Computed values

| Crystal | Symmetry | System | Functional | Remark | Result | experiment |
|---|---|---|---|---|---|---|
| rhombohedral BiP | R3m, No. 160 | - | PET-OMat-S (machine-learned potential) | - | lowest ω_opt(Γ) (< 0 if imaginary) 160.5 1/cm | - |
| GeSnO4 | Cmmm | - | rigid-ion Morse (force field) | - | mean atomic volume 10.6 Å³ per atom | - |
| LiIO3 | P63 | - | PBE | without LO-TO splitting | highest phonon wavenumber at q = 0 (without LO–TO splitting) 768 1/cm | highest zone-centre phonon 848 cm⁻¹ (single crystal, E1 polar mode, Raman) |
| orthorhombic Cl2Li5PS4 | Amm2, No. 38 | - | LAK | - | electron effective mass m* 1.16 m₀ | - |
| hexagonal ordered W0.5Mo0.5Se2 | P-6m2, No. 187 | +2% biaxial strain in the (0001) plane, other dimensions held | rev-vdW-DF2 | without LO-TO splitting | highest phonon wavenumber at q = 0 (without LO–TO splitting) 336 1/cm | - |
| wurtzite InP | - | - | PBE | - | mean atomic volume 26.4 Å³ per atom | InP (F-43m): volume 25.03 Å³/atom (diffraction) |
| tetragonal BaO6PbSnTi | P42/mmc, No. 131 | - | SevenNet-l3i5+D3(BJ) (machine-learned potential) | - | maximum zone-centre vibrational frequency of the computational cell 761.8 1/cm; ΔE vs. F-43m order 1.695 meV atom⁻¹ | - |
| orthorhombic O5Ta2 | Pmmn, No. 59 | - | r²SCAN | - | calculated band gap 2.65 eV | O5Ta2 (phase not stated): band gap 4.0 eV (n-type) |
| rhombohedral Al4AsNP2 | R3m, No. 160 | - | PBE | - | C44 40.45 GPa | - |
| MoS2 | - | 2D form, +3% uniaxial strain along a shortest lattice vector, other dimensions held | PBE | - | directionally averaged hole effective mass (harmonic mean) 2.250 m₀; strain energy 9.500 meV atom⁻¹; uniaxial stress (tension positive) 3.510 N/m | - |
| rhombohedral AlBi2MnO6 | R3, No. 146 | - | MACE-MPA-0 (machine-learned potential) | without LO-TO splitting | highest phonon wavenumber at q = 0 (without LO–TO splitting) 568 1/cm | - |
| InGa7P8 | P3m1 | +3% biaxial strain in the (0001) plane, other dimensions held | LDA | doubtful | strain energy 22.12 meV atom⁻¹ | - |
| BaClI | F-43m | on the lattice of SrClI | PBEsol | - | mean nearest-neighbour (NN) spacing 3.236 Å; mean distance d_avg of the 8 nearest atoms from the Ba site 3.236 Å | - |
| Mo2SeTe3 | P3m1 | +2% uniaxial strain along [0001] | PBE+rVV10L | - | calculated band gap 0.65 eV | - |
| MgGeO2 | P4mm | at 6 GPa | LDA | doubtful | electron effective mass m* 0.98 m₀ | - |
| hexagonal Co6Ge4Si2Ti | P-6m2, No. 187 | - | MACE-MPA-0 (machine-learned potential) | without LO-TO splitting | highest phonon wavenumber at q = 0 (without LO–TO splitting) 396 1/cm | - |